Calculated properties

As3CaCs3MgZn (Aem2) was studied in HSE06+D3, where its enthalpy of formation equals -0.79 eV atom⁻¹.

Within r2SCAN meta-GGA, Al2Be2O11Sm4 (C2) is found to have an enthalpy of formation of -3.45 eV atom⁻¹.

CCl2Mo2 (P-3m1) was studied in r²SCAN+rVV10, where its enthalpy of formation equals -0.64 eV atom⁻¹.

Na6Ca4(O2)(SO4)6 (P1) was studied in r2SCAN meta-GGA, where its enthalpy of formation equals -2.14 eV atom⁻¹.

Within r2SCAN meta-GGA, MgO6Sb2 (P-31m) is found to have an enthalpy of formation of -1.88 eV atom⁻¹. In experiments on MgO6Sb2 (bystromite (tetragonal), P42/mnm), the formation enthalpy is -1743 kJ/mol (powder, 298.15 K, high-temperature oxide melt solution calorimetry).

HfSi (Cmcm) was studied in r2SCAN meta-GGA, where its enthalpy of formation equals -0.85 eV atom⁻¹. Measurements on HfSi (Pnma) find a formation enthalpy of -34 kcal/mol (298 K, listed as formation energy).

C13Ti3W10 (P63/mmc) was studied in r2SCAN meta-GGA, where its enthalpy of formation equals -0.38 eV atom⁻¹.

Within r²SCAN+U, alpha-Mn2O3 (Pbca) is found to have an enthalpy of formation of -2.02 eV atom⁻¹. Experimentally, it has a formation enthalpy of -958 kJ/mol (orthorhombic).